DFT-PBEsol gives V2MoRu3Si3 (Amm2) a ΔE_f of -0.46 eV/atom.
DFT-PBEsol predicts that rhombohedral ordered Cd0.5Hg0.5S0.5Te0.5 (R3m) (under 1 GPa) has an atomic volume of 29.0 Å3/atom.
EAM (force field) predicts that TiW (Cmmm) (-2% biaxial strain in the (001) plane) has a strain energy per atom of 16.81 meV atom⁻¹ and an average in-plane stress (σ_xx + σ_yy)/2 (tensile > 0) of -8.333 GPa.
DFT-PBEsol gives a nanosheet of WTe2 (tungsten ditelluride) an average in-plane Young's modulus of the sheet of 96.54 N/m.
CHGNet 0.3.0 (machine-learned potential) gives wurtzite ZnO (P63mc) (-1.2% uniaxial strain along [0001]) (remark: without LO-TO splitting) a highest phonon wavenumber at q = 0 (without LO–TO splitting) of 475 cm-1. Experiment gives unstrained ZnO (P63mc) a highest zone-centre phonon of 551.7 cm⁻¹ (single crystal, 10 K, inelastic neutron scattering).
DFT-PBEsol predicts that FeSi-type RuSi (P213) (+3% uniaxial strain along [111], other dimensions held) has a calculated minimum direct band gap of 0.266 eV. When unstrained RuSi (P213) is measured, the band gap is 0.26 eV (electrical transport).
DFT-PBE predicts that Ti4VCN4 (R3m) (-1% uniaxial strain along [0001]) has a length of lattice vector a of 3.004 Å, a lattice parameter c of 36.30 Å, a density of 5.453 g cm⁻³, a mean nearest-neighbor separation of 2.102 Å, a shortest center-to-vertex distance in the C coordination polyhedron of 2.070 Å and a maximum first-shell C–neighbour separation r_max of 2.116 Å.
DFT-PBEsol gives L12 Ni3Fe (Pm-3m) (+1.6% biaxial strain in the (110) plane) a density of states within about 0.2 eV of the Fermi energy of 0.756 states/eV per atom, a spin polarisation of the electronic states near the Fermi level of -60.11 %, a highest spin magnetic moment among all atomic sites of 2.857 μ_B, a strain energy per atom of 6.966 meV atom⁻¹ and an average in-plane stress (σ_xx + σ_yy)/2 (tensile > 0) of 6.666 GPa. Experiment gives unstrained Ni3Fe (Cu3Au type, Pm-3m) an ordered moment of 2.97 μB (for Fe, ordered, neutron diffraction).
MACE-MPA-0 (machine-learned potential) predicts that trigonal Pb3Ge13 (P3m1) (shear strain of +1.5% between the [1-100] and [0001] directions) has a strain energy per atom of 0.384 meV atom⁻¹ and a shearing stress (τ) of 0.309 GPa.
Stillinger-Weber (force field) predicts that CdHg3Zn2Se6 (P3m1) has an atomic volume of 26.1 Å3/atom.
DFT-PBEsol gives monoclinic In3PAsSb (Cm) a ΔE_f of -0.14 eV/atom.
DFT-PBE gives monoclinic Ni3In2Sb2 (Cm) ((010) biaxial strain, ε = +3%) a density of states within about 0.2 eV of the Fermi energy of 0.448 states/eV per atom, a strain energy per atom of 12.51 meV atom⁻¹ and an average in-plane stress (σ_xx + σ_yy)/2 (tensile > 0) of 3.337 GPa.